First-principles data

With r2SCAN, we obtain for strontium niobium oxide (Sr$_{4}$Nb$_{2}$O$_{9}$) (P1) an occupation n_4d per Nb atom of 2.6, a mean energy of the filled niobium 4d states measured from the valence band edge of -3.95 eV, an occupation n_2p per O atom of 5.1 and a mean energy of the filled oxygen 2p states measured from the valence band edge of -2.41 eV.
With r²SCAN+rVV10, we obtain for gold tin telluride (AuSn$_{5}$Te$_{4}$) (I4/mmm) a CIE 1976 lightness of 86, a CIELAB a* (+ red, − green) of 2, a CIELAB yellow-blue coordinate b* of 0.00 and a CIELAB chroma of 2.
With r²SCAN+rVV10, we obtain for TlSbH$_{2}$F$_{8}$ (C2/m) an electron effective mass of 0.93 m0.
Calculations on intermetallic CoPt$_{4}$ (R-3m) with r2SCAN yield a bulk modulus K of 253 GPa.
Calculations on Fe5Ni (P4/mmm) with r2SCAN yield a cell volume per atom of 11.8 Å3/atom.
Calculations on magnesium silicide (P4/nmm) with r2SCAN (remark: metallic, and in good metals electrons carry most of the heat) yield an electronic thermal conductivity from the Wiedemann–Franz law at 300 K of 17 W/m-K, a B/G ratio of 1.72, a longitudinal sound velocity of 6.88 km s⁻¹, a transverse sound velocity of 3.93 km s⁻¹, an average speed of sound of 4.37 km s⁻¹, a Debye temperature of 480 K and a minimum lattice thermal conductivity of 1.1 W/m-K. When Mg2Si (Fm-3m) is measured, the mean speed of sound is 5.35 km/s (resonant ultrasound) and the Debye temperature is 398 K.
Calculations on intermetallic SrScPt$_{2}$Zn (I-4m2) with r2SCAN yield a width of the energy range where the principal components of Re ε differ in sign of 0.00 eV and a mean interband ε″ (800–2500 nm) of 26.
Calculations on Sc2RuZn (P4/mmm) with r2SCAN yield a Ru quadrupolar coupling magnitude of 65.5 MHz, a maximum ruthenium nuclear quadrupole resonance (NQR) frequency of 19.7 MHz, a main component V$_{zz}$ of the EFG tensor at Zn of -0.51 ×10²¹ V/m², a zinc electric field gradient (EFG) asymmetry parameter of 0.00, a Zn quadrupolar coupling magnitude of 1.50 MHz and a maximum zinc nuclear quadrupole resonance (NQR) frequency of 0.450 MHz.